{"compound": "Ni4ZrTi3", "space_group": "I4/mmm", "method": "DFT (PBEsol)", "magnetic moment per atom [μB per atom]": 0.03}
{"compound": "Ni2H", "space_group": "P-3m1", "system": "(10-10) surface, 10.9 Å film", "method": "DFT (PBEsol)", "magnetic moment per atom [μB per atom]": 0.20}
{"compound": "UOSe", "space_group": "P4/nmm", "method": "HSE06 hybrid DFT", "magnetic moment per atom [μB per atom]": 0.67}
{"compound": "Pd7Ni5", "space_group": "C2/m", "system": "(100) surface, d_slab = 10.9 Å", "method": "DFT (PBEsol)", "magnetic moment per atom [μB per atom]": 0.50}
{"compound": "RuIrCo4", "space_group": "Amm2", "system": "(010) surface, d_slab = 7.8 Å", "method": "r2SCAN meta-GGA", "magnetic moment per atom [μB per atom]": 1.39}
{"compound": "MoPt6Ni5", "system": "(001) surface slab, ~11 Å slab cut parallel to {110} of the tetragonal parent structure, with Pd occupying the outermost Ni sites", "method": "optPBE-vdW", "magnetic moment per atom [μB per atom]": 0.13}
{"compound": "Fe2Sb3", "space_group": "R-3c", "method": "SCAN+rVV10", "magnetic moment per atom [μB per atom]": 0.51}
{"compound": "Mn3Cu4Ge2", "space_group": "P-62m", "system": "(10-10) surface, d_slab = 6.0 Å", "method": "r2SCAN+rVV10", "magnetic moment per atom [μB per atom]": 1.35}
{"compound": "GdIn", "space_group": "R-3m", "method": "HSE06 hybrid DFT", "magnetic moment per atom [μB per atom]": 3.63}
{"compound": "YMn3Al2Ga2O12", "space_group": "C2/m", "method": "DD-RSH-CAM", "remark": "not the ground state", "magnetic moment per atom [μB per atom]": 0.60}
{"compound": "MnTe2", "space_group": "P-3m1", "method": "rVV10+SOC", "magnetic moment per atom [μB per atom]": 1.04}
{"compound": "cubic perovskite SrFeO3", "space_group": "Pm-3m", "method": "LDA+SOC", "magnetic moment per atom [μB per atom]": 0.66, "measured": "saturation moment per atom 0.7 μB (in a saturating field, 4 K, pulsed-field magnetization along [111])"}
{"compound": "Ti4CoZn3", "space_group": "P4/mmm", "system": "(110) surface, d_slab = 4.3 Å", "method": "HSE06 hybrid DFT", "magnetic moment per atom [μB per atom]": 0.50}
{"compound": "ScCo", "space_group": "Pm-3m", "system": "(110) surface, 10.9 Å film", "method": "r2SCAN meta-GGA", "magnetic moment per atom [μB per atom]": 0.18}
{"compound": "TmZnSn2", "space_group": "P4/nmm", "method": "r2SCAN meta-GGA", "magnetic moment per atom [μB per atom]": 0.38}
{"compound": "Ti3Co2Al", "space_group": "P4/mmm", "system": "(110) surface, d_slab = 4.0 Å", "method": "DFT (PBEsol)", "magnetic moment per atom [μB per atom]": 0.00}
{"compound": "Sr2Cu2CoO2S2", "space_group": "I4/mmm", "system": "(100) surface, d_slab = 3.8 Å", "method": "r2SCAN meta-GGA", "magnetic moment per atom [μB per atom]": 0.31}
{"compound": "IrCo", "space_group": "R-3m", "method": "r2SCAN meta-GGA", "magnetic moment per atom [μB per atom]": 1.03}
{"compound": "Mn2Fe3Al4", "space_group": "P-3m1", "system": "(10-10) surface, d_slab = 7.1 Å", "method": "r2SCAN meta-GGA", "magnetic moment per atom [μB per atom]": 1.33}
{"compound": "NiCu3", "space_group": "P-6m2", "system": "(11-20) surface, d_slab = 5.0 Å", "method": "DFT-LDA", "magnetic moment per atom [μB per atom]": 0.08}
{"compound": "UCoP2", "space_group": "P4/nmm", "system": "(100) surface, d_slab = 3.6 Å", "method": "DFT (PBEsol)", "magnetic moment per atom [μB per atom]": 0.47}
{"compound": "Mo2VO6", "space_group": "P42/mnm", "method": "AM05", "magnetic moment per atom [μB per atom]": 0.13}
{"compound": "MnPtS4", "space_group": "P2/m", "method": "SCAN+rVV10", "magnetic moment per atom [μB per atom]": 0.50}
{"compound": "U2N3", "space_group": "P-3m1", "system": "(10-11) surface, 8.3 Å film", "method": "DFT-LDA", "magnetic moment per atom [μB per atom]": 0.55}
{"compound": "Co2Pd3Ni4", "space_group": "C2/m", "method": "r2SCAN+rVV10", "magnetic moment per atom [μB per atom]": 0.88}
{"compound": "BaCoTe2O8", "space_group": "C2/m", "method": "PBEsol+SOC", "magnetic moment per atom [μB per atom]": 0.25}
{"compound": "Mn2Fe4MgZnN2", "space_group": "I4/mmm", "method": "r2SCAN meta-GGA", "magnetic moment per atom [μB per atom]": 1.63}
{"compound": "Cr2WPt", "space_group": "Ama2", "method": "optB86b-vdW", "magnetic moment per atom [μB per atom]": 0.18}
{"compound": "Co4InO8", "space_group": "F-43m", "system": "(001) surface, d_slab = 4.1 Å", "method": "HSE12", "magnetic moment per atom [μB per atom]": 0.08}
{"compound": "Ir2CoZn", "system": "(100) film, about 9 Å thick", "method": "optPBE-vdW", "magnetic moment per atom [μB per atom]": 0.16}
{"compound": "VRuCoGa", "space_group": "P4mm", "system": "(110) surface, d_slab = 8.4 Å", "method": "rev-vdW-DF2", "magnetic moment per atom [μB per atom]": 0.00}
{"compound": "CrGa2Sb2", "space_group": "Ibam", "system": "(010) surface, 5.8 Å film", "method": "DFT-LDA", "magnetic moment per atom [μB per atom]": 0.39}